Calculations on V3Se4 [C2/m] with r2SCAN+rVV10 yield an atomic volume of 19 Å3/atom. Experimentally, it has a volume of 18.24 Å³/atom (diffraction).
With r2SCAN+rVV10, we obtain for BiScTe3 [R3m] an atomic volume of 32 Å3/atom.